Computed values

Formula & Space group & Case & Theory & Remark & Result & experimental value \\
\hline
LaRh3 & R-3m, No. 166 & uniaxial strain ε = +2% along [11-20] & PET-OMat-S (machine-learned potential) & - & atomic volume 18.5 Å^3/atom & unstrained LaRh3 (R-3m): volume 18.06 Å³/atom (diffraction) \\
K2CuFeH6 & P4/mmm, No. 123 & - & DFT-PBEsol & doubtful: it includes the strain energy of another functional's geometry & formation energy per atom 0.00 eV per atom & - \\
K3Co2Cl7 & I4/mmm, No. 139 & - & PET-OMat-S (machine-learned potential) & - & lowest zone-center optical phonon frequency (negative if imaginary) 41.13 cm⁻¹ & - \\
ThPt3 & Pm-3m, No. 221 & - & DFT-PBEsol & without LO-TO splitting & highest Γ-point phonon frequency 149 cm⁻¹ & - \\
Zn3SiGe2N6 & C2/m & - & revTPSS & doubtful & average electron effective mass 0.38 m_e & - \\
SnReTe4 & P-6m2, No. 187 & 4 GPa & DFT (LDA) & - & electronic density of states near the Fermi level (within about 0.2 eV) 0.746 states/eV per atom & - \\
GaAlNP & P3m1, No. 156 & - & PET-MAD-S 1.6 (machine-learned potential) & - & stiffness matrix element C44 62.13 GPa & - \\
ZrPdSi2 & Pmn21, No. 31 & - & PET-OMat-S (machine-learned potential) & - & atomic volume 15.9 Å^3/atom & - \\
In4SbP3 & P-43m & - & GFN1-xTB (tight binding) & without LO-TO splitting & highest Γ-point phonon frequency 326 cm⁻¹ & - \\
Sn3Ge2SiN8 & Pm, No. 6 & - & HSE06@PBE & - & calculated electronic band gap 2.00 eV & - \\
BiSbIBr5 & - & free-standing 2D crystal, in-plane εxx = εyy = +2.25% & DFT-PBE & - & mean NN distance 2.882 Å; vertical distance between the top and bottom atoms 3.511 Å; minimum distance from Sb to its nearest neighbors 2.811 Å; d_max from Sb to its first coordination shell 3.066 Å & - \\
GaPO4 & I-4, No. 82 & - & GW (G0W0@LDA) & - & calculated smallest valence-to-conduction band gap at the same k-point 8.227 eV & GaPO4 (P3121): band gap 7.1 eV \\
CoAuAl & P3m1, No. 156 & - & DFT-r2SCAN & - & electronic density of states near the Fermi level (within about 0.2 eV) 0.372 states/eV per atom; avg. Fermi velocity vF 5.285 10⁵ m/s; spin polarization P close to the Fermi level 4.74 %; largest on-site spin moment 1.575 μ_B & - \\
Ti4VCN4 & R3m & -0.5% uniaxial strain along [0001] & MACE-MPA-0 (machine-learned potential) & - & strain-induced change in total energy 0.258 meV atom⁻¹; applied uniaxial stress (σ > 0 for tension) -1.758 GPa & - \\
MgCdTe2 & P-4m2 & +2.4% uniaxial strain along [001] & DFT-PBEsol & - & atomic volume 34.0 Å^3/atom & - \\
LiCl & Pm-3m & - & DFT-r2SCAN & - & energy relative to the rock-salt phase 312.4 meV atom⁻¹ & - \\
Ni2AuAg & C2/m, No. 12 & AFM, alternating (001) planes & DFT-PBE & - & calculated electronic band gap 0.00 eV & - \\
ordered W0.5Mo0.5O3 & Pm, No. 6 & biaxially strained by -3% in the (001) plane & PBE0@PBE & - & calculated electronic band gap 3.19 eV & - \\
diamond cubic Si & Fd-3m, No. 227 & - & PET-MAD-S 1.6 (machine-learned potential) & - & bulk modulus 87 GPa & bulk modulus 99 GPa (diamond) \\
Ag2CO3 & C2/m, No. 12 & cell parameters taken from Na2CO3 & DFT-PBE & - & mean NN distance 1.677 Å; average first-shell bond length around the Ag site 2.534 Å & - \\
BaCa2PAs & P4mm & - & PET-OMat-S+D3(BJ) (machine-learned potential) & - & lowest zone-center optical phonon frequency (negative if imaginary) 40.44 cm⁻¹ & - \\
beta-Si3N4 & P63/m, No. 176 & biaxially strained by +1.5% in the (0001) plane & DFT-PBE & - & unit-cell parameter a 7.779 Å; unit-cell parameter c 2.910 Å; ρ 3.055 g/cm3; mean NN distance 1.757 Å; minimum distance from Si to its nearest neighbors 1.756 Å; d_max from Si to its first coordination shell 1.767 Å & unstrained Si3N4 (β, P63/m): a = 7.606 Å, density 3200 kg/m³ \\
CdHgZnS3 & P3m1, No. 156 & biaxially strained by +2% in the (0001) plane & PET-MAD-S 1.6 (machine-learned potential) & - & lowest zone-center optical phonon frequency (negative if imaginary) 28.35 cm⁻¹ & - \\
Ba2FeNbO6 & P4/mmm, No. 123 & (001) in-plane biaxial strain of +2%, no out-of-plane cell relaxation & DFT-PBEsol & - & magnetization M 0.41 μB/atom & - \\
CdPbSSe & R3m, No. 160 & - & DFT (LDA) & - & harmonic average of the effective mass of holes over crystal directions 0.503 m_e & - \\
NbMoN2 & P-6m2 & - & MACE-MPA-0 (machine-learned potential) & - & lowest zone-center optical phonon frequency (negative if imaginary) 175.2 cm⁻¹ & - \\
PtOTe & P3m1 & - & LAK & - & electronic density of states near the Fermi level (within about 0.2 eV) 0.063 states/eV per atom & - \\
ScCrFeCoO6 & R3, No. 146 & [1-100]–[0001] shear strain: +1.5% & MACE-MPA-0 (machine-learned potential) & - & strain-induced change in total energy 0.634 meV atom⁻¹; τ 1.283 GPa & - \\
VW2MoSi8 & P2/m & - & DFT-PBE & - & electronic density of states near the Fermi level (within about 0.4 eV) 0.257 states/eV per atom & - \\
Hg5Se4Te & I-4m2 & -1% uniaxial strain along [001] & DFT-r2SCAN & - & strain averaged over the two transverse directions 0.423 % & - \\
GeBi2Sb2Se7 & P-3m1, No. 164 & - & GLLB-SC & - & average electron effective mass 0.15 m_e & - \\
TiWRuCo & P4mm, No. 99 & - & DFT-PBEsol & doubtful: it includes the strain energy of another functional's geometry & formation energy per atom -0.17 eV per atom & - \\